First-principles data

## PtNiMg4S8 (space group C2/m), uniaxially strained by +1.6% along [100]
PET-OMAD-S (machine-learned potential) results
average volume per atom: 19.2 Å³ per atom

## C12H24MnN6O2S4 (space group P2_1/c)
MACE-MPA-0+D3(BJ) (machine-learned potential) results
average volume per atom: 11.7 Å³ per atom
expt.: volume 10.80 Å³/atom (200 K, diffraction)

## NbTa3O6 (space group P-1), uniaxially strained by -2.4% along [100]
PET-OMAD-S (machine-learned potential) results
average volume per atom: 13.2 Å³ per atom

## Co6ZrSi6 (space group P6/mmm)
GGA-PBEsol results
average volume per atom: 11.7 Å³ per atom

## Sr2NaKCl6 (space group R3), uniaxially strained by +2.25% along [11-20]
HSE06 hybrid DFT results
average volume per atom: 31.8 Å³ per atom

## CrAu2 (space group Pnma)
MACE-MPA-0 (machine-learned potential) results
remark: not the ground state
average volume per atom: 17.3 Å³ per atom

## Ge2O3 (space group R-3)
rev-vdW-DF2 results
average volume per atom: 13.7 Å³ per atom

## Zn5CdS6 (space group R3), uniaxially strained by +1.5% along [11-20]
GGA-PBEsol results
average volume per atom: 20.2 Å³ per atom

## PtRu7 (space group P-6m2)
r2SCAN meta-GGA results
average volume per atom: 13.8 Å³ per atom

## CdV8 (space group I4/mmm)
GGA-PBEsol results
average volume per atom: 13.7 Å³ per atom

## Pb4H8N2S2 (space group C2/c)
r²SCAN+rVV10+SOC results
average volume per atom: 16.2 Å³ per atom

## Sn3Mg4S7 (space group Imm2)
r²SCANh results
average volume per atom: 20.9 Å³ per atom

## Pd5Ag2Bi (space group I4/mmm)
r2SCAN meta-GGA results
average volume per atom: 16.6 Å³ per atom

## SnGaNi2Fe4 (space group P-4m2)
SevenNet-l3i5 (machine-learned potential) results
remark: doubtful: it relaxed to a cell whose proportions differ from the given one's by over 8%
average volume per atom: 12.6 Å³ per atom

## GeSi2C2Sn (space group I-4m2)
r2SCAN meta-GGA results
average volume per atom: 15.4 Å³ per atom

## NiPt4 (space group I4/mmm)
PET-OMat-S (machine-learned potential) results
average volume per atom: 14.7 Å³ per atom